Computed values

At the r2SCAN level, V2FeGe [Ama2] shows a density of 7.52 g/cm³, an energy above competing phases of 70 meV/atom, a cohesive energy of 4.72 eV/atom and a states at Fermi level of 0.58 per eV per atom. According to r2SCAN+rVV10, Lu3SeS2 [P-3m1] has a bulk modulus of 106 GPa. According to r2SCAN, eta-Ti3N2 (no spin) has a density of 5.11 g/cm³, a cohesive energy of 6.39 eV/atom and a states at Fermi level of 0.345 per eV per atom. At the r2SCAN+rVV10 level, KGaTe2 [I4/mcm] shows a net moment of 0.00 μB/atom. At the the study of adsorption in BEEF-vdW (on RPBE's structures) level, a (10-10)-oriented surface of MAX-phase Ta2GaC (slab: large) shows a spread of the adsorption energy of H over BEEF-vdW's ensemble of 0.08 eV. According to a hydrogen-like model (on r2SCAN+rVV10's band mass), As vacancy in GeAs2Te4 [R-3m] (remark: a hydrogen-like estimate) has a defect's acceptor level by DD-RSH-CAM, above the valence-band top of 0.00 eV and a defect's deepest level by DD-RSH-CAM, from the nearer band edge of 0.01 eV. According to r2SCAN, tantalum oxynitride [I4_1md] has an energy of formation of -2.11 eV/atom. At the r2SCAN+rVV10 level, CaEr2Te4 [P2/m] shows a density of 6.25 g/cm³ and an energy above competing phases of 13 meV/atom. Experimentally, CaEr2Te4 (rhombohedral) has a density of 6.22 g/cm³. At the r2SCAN level, a (210)-oriented surface of TiVTc2 [Fm-3m] shows a work function of 4.03 eV. At the r2SCANh level, PtAs2 [Pa-3] shows a volume of 17.9 Å³/atom. Experimentally, it has a volume of 17.70 Å³/atom (diffraction). According to HSE06, C6H12O8·H2O [C2/c] has a calculated band gap of 6.95 eV. At the r2SCAN level, a (101)-oriented surface of Al31BSb16P16 [C2] shows a surface energy of 0.79 J/m2. According to r2SCAN, ScAsSe [P4/nmm] has a volume of 19.6 Å³/atom. According to RPA, on RPBE's structures, a (010)-oriented surface of NdRh2As [Cmcm] has an adsorption energy of CO in the RPA of -1.88 eV. According to r2SCAN+rVV10, ThCr2Si2C [P4/mmm] (remark: the magnetic order is undecided) has a net moment of 0.00 μB/atom. According to r2SCAN+rVV10, rubidium tetracyanoborate [I4_1/a] has a net moment of 0.00 μB/atom.